crystal	space group	system	method	result	experimental value
Ba2MnAs2	Ibam	double counting: following, kelvin: 600	PBEsol+DMFT at 600 K, paramagnetic	DMFT band gap in the paramagnetic phase 0.7 eV; largest long-time local moment (z component, paramagnetic DMFT) 4.7 μB; largest DMFT instantaneous local moment m_inst along the spin quantisation axis 4.70 μB	-
magnesite (MgCO3)	R-3c	-	PBE0	calculated direct band gap 8.55 eV; density ρ 3.00 g/cm³; formation energy with respect to competing phases -126 meV atom⁻¹	density 2958 kg/m³ (trigonal, 298 K)
tetragonal RaAg2Si2	I4/mmm	-	DFT (r2SCAN)	magnetization M 0.00 μB per atom	-
trigonal Be2Mo3N4	P-3m1	-	DFT-PBE	cell volume per atom 8.9 Å^3/atom	-
monoclinic CsCu3TiS4	P2	-	r2SCAN+rVV10	calculated VBM–CBM gap 1.34 eV	-
cubic GdPt4Cd	F-43m	-	DFT (r2SCAN)	calculated VBM–CBM gap 0.00 eV	-
orthorhombic cesium germanium trichloride	Ama2	-	HSEsol	calculated direct band gap 4.75 eV; density ρ 3.01 g/cm³; formation energy with respect to competing phases 7 meV atom⁻¹	CsGeCl3 (hexagonal): density 3.15 g/cm³ (298 K)
rhombohedral Mg6Ni3Ru	R32	-	DFT (r2SCAN)	magnetization M 0.25 μB per atom	-
orthorhombic aluminium oxychloride	Pca2_1	-	r2SCAN+D4	cell volume per atom 18.6 Å^3/atom	AlOCl (Pmmn): volume 16.71 Å³/atom (diffraction)
orthorhombic Ca5Mn2O7	Immm	-	r2SCAN+U	density ρ 3.87 g/cm³; formation energy with respect to competing phases 17 meV atom⁻¹	-
GdPd7Si	F-43m	-	DFT-PBE	calculated VBM–CBM gap 0.00 eV	-
cubic Li6FeCl8	Fm-3m	-	DFT (r2SCAN)	maximum magnetic moment on an individual atom 3.54 μB; μ0M 0.00 T	-
tetragonal BaMg3In	I4mm	-	DFT (r2SCAN)	cell volume per atom 31.0 Å^3/atom	-
ZrI	P4/nmm	-	rev-vdW-DF2	density ρ 5.90 g/cm³; formation energy with respect to competing phases 293 meV atom⁻¹; DOS(EF) 0.42 per eV per atom	-
rhombohedral LaUO4	R-3m	-	DFT-PBE	formation energy per atom -3.42 eV per atom	-
orthorhombic FePtCu	Imm2	-	DFT (r2SCAN)	formation energy per atom -0.21 eV per atom	-